Calculated properties

formula & space group & theory & orientation-averaged shear modulus G [GPa] & orientation-averaged Young's modulus [GPa] & aggregate Poisson's ratio & C$_{11}$ [GPa] & C$_{12}$ [GPa] & C$_{13}$ [GPa] & observed \\
\hline
rhombohedral elemental bismuth & R-3m & DFT (PBE) & 12.9 & 33.7 & 0.306 & 67.3 & 22.8 & 19.6 & shear modulus 12 GPa (cast), Young's modulus 33 GPa (rhomboedrisch), Poisson's ratio 0.33 (293 K, isotropic solid), C11 63.22 GPa (single crystal, ultrasonic pulse echo), C12 24.7 GPa (301 K), C13 24.7 GPa (single crystal, ultrasonic pulse echo) \\
boron nitride (BN) & F-43m & MS2 & 409 & 913 & 0.117 & 832 & 180 & 180 & shear modulus 399 GPa (zincblende, single crystal, Brillouin scattering), Young's modulus 890 GPa (cubic, polycrystal, sintered single-phase compact), Poisson's ratio 0.12 (cubic, polycrystal, 298 K), C11 820 GPa (cubic (c-BN)), C12 190 GPa (cubic (c-BN)) \\
barium boride (BaB$_6$) & Pm-3m & B3LYP & 133 & 305 & 0.148 & 380 & 27.2 & 27.2 & Young's modulus 385 GPa (298 K) \\
body-centered orthorhombic beryllium dihydride & - & LAK & 24.6 & 56.0 & 0.137 & 47.0 & 2.5 & 3.4 & - \\